Calculated properties

Q: What does DFT-HSE06 give for Mg3P2 (C2/m) (-2.4% biaxial strain in the (001) plane, other dimensions held)?
A: The calculated electronic band gap is 2.06 eV.
In the lab, unstrained Mg3P2 (Ia-3) shows a band gap of 1.6 eV (approximate value).

Q: What does DFT-HSE06 give for La2AsBi (P4/mmm) (on the lattice of Y2AsBi)?
A: The calculated electronic band gap is 0.00 eV.

Q: What does PBEsol+DMFT give for BaLaMn2S5 (P4/mmm, #123)?
A: The calculated electronic band gap is 0.00 eV.

Q: What does SOGGA give for MgMn2Pt9 (P4/mmm, #123)?
A: The calculated electronic band gap is 0.00 eV.

Task: estimate the DFT-HSE06 result for LiSc2OsO6 (P21/c, #14) (+1.5% biaxial strain parallel to (001)).
Answer: calculated electronic band gap 1.95 eV

Task: estimate the HISS result for TaW4Mo4 (I4/mmm).
Answer: calculated electronic band gap 0.00 eV

Q: What does BEEF-vdW give for TaTi (P4/nmm, #129)?
A: The calculated electronic band gap is 0.00 eV.

Q: What does WC give for SrC2 (P-1, #2) (in the CaC2 lattice)?
A: The calculated electronic band gap is 0.60 eV.

Task: estimate the DFT-HSE06 result for Au2Sn2Te3 (P21/c, #14) (in the Ag2Sn2Te3 lattice).
Answer: calculated electronic band gap 0.00 eV

Task: estimate the DFT-HSE06 result for MoIr2 (P6/mmm, #191).
Answer: calculated electronic band gap 0.00 eV

Q: What does DSH give for MgAg2C2O6 (P-3, #147)?
A: The calculated electronic band gap is 5.38 eV.

Q: What does DFT-HSE06 give for Na2InScSe4 (I-4, #82) (remark: doubtful: it relaxed to a cell whose proportions differ from the given one's by over 8%)?
A: The calculated electronic band gap is 3.18 eV.

Q: What does HISS give for Pd2Si (P-62m) (+2% biaxial strain in the (10-10) plane)?
A: The calculated electronic band gap is 0.00 eV.
In experiments on unstrained Pd2Si (P-62m), the band gap is 0 eV (a metal, no gap).

Q: What does DFT-PBEsol give for YRuIr (Imma, #74) (-1.2% biaxial strain parallel to (001))?
A: The calculated electronic band gap is 0.00 eV.

Q: What does DFT-HSE06 give for Cu2HgSnSSe3 (Aem2, #39)?
A: The calculated electronic band gap is 0.00 eV.

Q: What does AM05 give for ordered PbGe0.75Sn0.25 (Cmm2, #35) (ε_biax = +3% in the (100) plane, all other strains zero)?
A: The calculated electronic band gap is 0.00 eV.

Task: estimate the DFT-r2SCAN result for CaTaNbCo3 (I4/mmm).
Answer: calculated electronic band gap 0.00 eV

Q: What does r2SCAN0 give for AgGaS2 (P-4m2, #115) (in the AgGaSe2 lattice)?
A: The calculated electronic band gap is 2.39 eV.
Measurements on unstrained AgGaS2 (I-42d) find a band gap of 2.73 eV.

Task: estimate the rSCAN result for Ba2GeS3 (C2/c, #15) (in the Sr2GeS3 lattice).
Answer: calculated electronic band gap 1.81 eV

Q: What does HSE06+D3 give for HfSnPtSe6 (R3, #146) (at 2 GPa)?
A: The calculated electronic band gap is 1.15 eV.

Q: What does DFT (LDA) give for Ca8Bi3SbO2 (Amm2, #38)?
A: The calculated electronic band gap is 0.88 eV.

Task: estimate the DFT-PBEsol result for TeSeO4 (Ima2, #46) (-3% biaxial strain parallel to (100)).
Answer: calculated electronic band gap 2.53 eV

Q: What does HSE06+D3(BJ) give for Sr2MgCl6 (C2/m, #12)?
A: The calculated electronic band gap is 5.69 eV.

Q: What does rev-vdW-DF2 give for ordered Zr0.25Ti0.75Se3 (Cm, #8)?
A: The calculated electronic band gap is 0.00 eV.

Task: estimate the DFT (LDA) result for Co2Ga2Sn (P-3m1).
Answer: calculated electronic band gap 0.00 eV

Task: estimate the DFT-PBEsol result for orthorhombic AgAlO2.
Answer: calculated electronic band gap 0.76 eV
Experimentally, it has a band gap of 2.95 eV (powder).

Q: What does DFT-HSE06 give for Fe3GaN (Cmcm, #63) (+1% biaxial strain parallel to (001))?
A: The calculated electronic band gap is 0.00 eV.

Q: What does DFT (LDA) give for BaPbBi2 (Cmcm, #63)?
A: The calculated electronic band gap is 0.00 eV.

Task: estimate the DFT-HSE06 result for Ta4FeP (P4/mcc, #124) (+2.4% biaxial strain parallel to (001)).
Answer: calculated electronic band gap 0.00 eV

Task: estimate the HSE12 result for NiIr2Cu21 (P2/m, #10).
Answer: calculated electronic band gap 0.00 eV

Task: estimate the HSE12s result for LiTiPtGa (F-43m, #216).
Answer: calculated electronic band gap 1.59 eV

Task: estimate the GLLB-SC result for TlMgSbBr6 (P312, #149) (at 2 GPa).
Answer: calculated electronic band gap 3.97 eV